First-principles data

Compound  Space group  System  Method  Remark  Result  measured
Li2GaAlO4  C2/m  -  DFT (PBEsol)  doubtful  orientationally averaged effective hole mass (harmonic average) 1.143 m_e  -
SnSi7  P-43m  uniaxial [110] strain of +1.5%  GLLB-SC  -  calculated min. direct gap 0.404 eV  -
AuNiPdSn  P3m1  -  DFT (PBEsol)  -  E_form -0.07 eV per atom  -
SnSi3  P-4m2  +2% biaxial strain in the (110) plane  DFT (r2SCAN)  -  atomic volume 23.9 Å³/atom  -
AuCu3-type ScIn3  Pm-3m  in the unit cell of YIn3  WC  -  calculated band gap 0.00 eV  -
SbGaNP  Pm  [001] axis strained by +1.5%, remaining dimensions unchanged  r²SCAN+D4  -  N(E) within ~0.2 eV of E_F 0.093 states/eV per atom  -
SiGe  Iba2  (001) biaxial strain, ε = +1.2%  DFT (PBEsol)  -  atomic volume 19.7 Å³/atom  -
ReSeTe  -  sheet  MACE-MPA-0 (machine-learned potential)  -  minimum optical phonon frequency ω_min at the Γ point (imaginary modes negative) 108.0 cm-1  -
Ag2NiSn  P4/nmm  (001) biaxial strain, ε = -3%  PET-OMAD-S (machine-learned potential)  -  atomic volume 16.0 Å³/atom  -
zincblende boron phosphide  -  -  PET-OMAD-S (machine-learned potential)  -  atomic volume 11.5 Å³/atom  volume 11.68 Å³/atom (diffraction)
Ba2TiVS6  P-3m1  -  DFT (LDA)  -  magnetization M 0.01 μB/atom  -
NaCl-type molybdenum mononitride  -  -  PET-OMat-S (machine-learned potential)  doubtful: the cell is unstable against strain in DFT  isotropic shear modulus μ (Hill approximation) 63.07 GPa; Young's modulus E in the Hill approximation 176.8 GPa; Poisson's ratio (Voigt–Reuss–Hill average) 0.402; longitudinal sound velocity v_l (polycrystalline) 6.561 km s⁻¹; shear sound speed (polycrystalline) 2.657 km s⁻¹; Debye temperature from elastic constants 412.8 K  MoN (P63mc): shear modulus 190 GPa (ultrasonic sound velocities)